Calculated properties

SnSeTe, ultrathin sheet
functional: PBE+SOC
theoretical bandgap energy: 0.00 eV

PtReSe4 (P2/m)
functional: rev-vdW-DF2
mean Re-site bond distance (CN = 6): 2.524 angstrom

W2MoSi6 (C2/m), -0.75% uniaxial strain along [100]
functional: GGA-PBEsol
unit-cell edge length a: 8.387 angstrom
unit-cell parameter b: 3.203 angstrom
c-axis length: 9.604 angstrom
crystallographic density D_x: 8.780 g cm⁻³
average nearest-neighbor distance ⟨d_NN⟩: 2.580 angstrom
d_min(Si–first shell): 2.570 angstrom

MoSSe (P-6m2, hexagonal), -1% (0001) biaxial strain
functional: DFT-LDA
lowest Γ-point phonon frequency excluding acoustic modes (imaginary reported as negative): 32.92 cm-1

fcc Ni
functional: r²SCAN
magnetization M: 0.73 μB/atom
lab value: saturation moment per atom = 0.6 μB (bulk)

Zn4GeSiO8 (I-4, tetragonal)
functional: MACE-MPA-0+D3(BJ) (machine-learned potential)
remark: without LO-TO splitting
highest phonon wavenumber at q = 0 (without LO–TO splitting): 856 cm-1

AlYN2 (P-4m2, tetragonal)
functional: PET-MAD-S 1.6 (machine-learned potential)
isotropic shear modulus μ (Hill approximation): 41.65 GPa
Hill-averaged Young's modulus: 114.1 GPa
elastic stiffness coefficient c11: 242.6 GPa
elastic stiffness coefficient c12: 79.77 GPa
elastic stiffness coefficient c13: 135.3 GPa
elastic stiffness coefficient c33: 146.5 GPa

ZnCs2F4 (I4/mmm, tetragonal), under an applied pressure of 2 GPa
functional: GLLB-SC
theoretical minimum direct band gap: 9.255 eV

HfZrO4 (Pmmn), -2% biaxial strain in the (001) plane
functional: PET-OMAD-S+D3(BJ) (machine-learned potential)
energy difference ΔE with respect to the unstrained lattice: 16.32 meV atom⁻¹
mean in-plane stress σ_∥ (positive = tensile): -12.62 GPa

Tl (P63/mmc), at 1.5 GPa
functional: GGA-PBE
remark: doubtful: the k-mesh, or the interpolation on it, may be too coarse
unit-cell edge length a: 3.548 angstrom
c-axis length: 5.437 angstrom
average nearest-neighbor distance ⟨d_NN⟩: 3.404 angstrom
d_min(Tl–first shell): 3.404 angstrom
first-shell Tl bond distance (max.): 3.548 angstrom
lab value: Tl (α, A3, P63/mmc) at ambient pressure: a = 3.457, c = 5.525 Å

GaInAsSb (Pmm2, orthorhombic)
functional: MACE-MPA-0 (machine-learned potential)
cell volume per atom: 29.8 Å³/atom

alpha-MoHg2O4 (C2/c, monoclinic)
functional: DFT-LDA
conduction-band effective mass: 0.56 m_e

Ga4SeS3 (P3m1)
functional: PBE+D3(BJ)
theoretical minimum direct band gap: 1.335 eV

rock-salt SrS (Fm-3m, cubic), +3% [001] uniaxial strain, lateral dimensions fixed
functional: r²SCAN
remark: doubtful
conduction-band effective mass: 0.43 m_e

Ge4SSe2Te (Pm, monoclinic), uniaxial strain ε = +4.5% along [010]
functional: GLLB-SC
conduction-band effective mass: 0.23 m_e

SnHfSe4 (I-4, tetragonal), constrained to the HfSnS4 lattice
functional: PBE0@PBE
theoretical minimum direct band gap: 2.907 eV

GaP (P6_3/mmc, hexagonal)
functional: GGA-PBEsol
crystallographic density D_x: 5.025 g cm⁻³
average nearest-neighbor distance ⟨d_NN⟩: 2.554 angstrom
unit-cell edge length a: 3.557 angstrom
c-axis length: 6.075 angstrom
shortest distance between gallium and a neighbouring atom: 2.554 angstrom
lab value: GaP (cubic -43m, F-43m): density = 4130 kg/m³

Al8CuRu6Pt (Pmmm, orthorhombic)
functional: GGA-PBE
remark: doubtful: it includes the strain energy of another functional's geometry
formation energy: -0.65 eV/atom

NiF2 (P4_2/mnm, tetragonal), constrained to the MnF2 lattice
functional: GGA-PBE
conduction-band effective mass: 2.27 m_e

Co (Fm-3m, cubic)
functional: GGA-PBE
remark: doubtful
transverse elastic wave velocity in the polycrystal: 4.101 km s⁻¹
θ_D from the mean sound velocity: 622.9 K
elastic stiffness coefficient c11: 506.5 GPa
elastic stiffness coefficient c12: 85.90 GPa
elastic stiffness coefficient c13: 182.4 GPa
elastic stiffness coefficient c33: 409.6 GPa
lab value: Debye temperature = 410 K (cubic), C11 = 225 GPa (298 K), C12 = 160 GPa (298 K); Co (P63/mmc): transverse speed of sound = 3.1 km/s (293 K)

PtTiSi (Pnma, orthorhombic), +1% (010) biaxial strain
functional: PET-MAD-S 1.6 (machine-learned potential)
lowest Γ-point phonon frequency excluding acoustic modes (imaginary reported as negative): 70.93 cm-1

NiRu6Mo3 (P3m1, trigonal), uniaxial strain ε = +1% along [1-100]
functional: GGA-PBEsol
cell volume per atom: 13.8 Å³/atom

AlGa2N3 (Immm, orthorhombic), uniaxial strain ε = -2% along [100]
functional: DFT-LDA
energy difference ΔE with respect to the unstrained lattice: 5.395 meV atom⁻¹
uniaxial normal stress (compression negative): -9.927 GPa

L10 PdFe (P4/mmm, tetragonal)
functional: GGA-PBEsol
magnetization M: 1.61 μB/atom
lab value: PdFe (alloy, Fm-3m): saturation moment per atom = 1.685 μB (magnetic induction)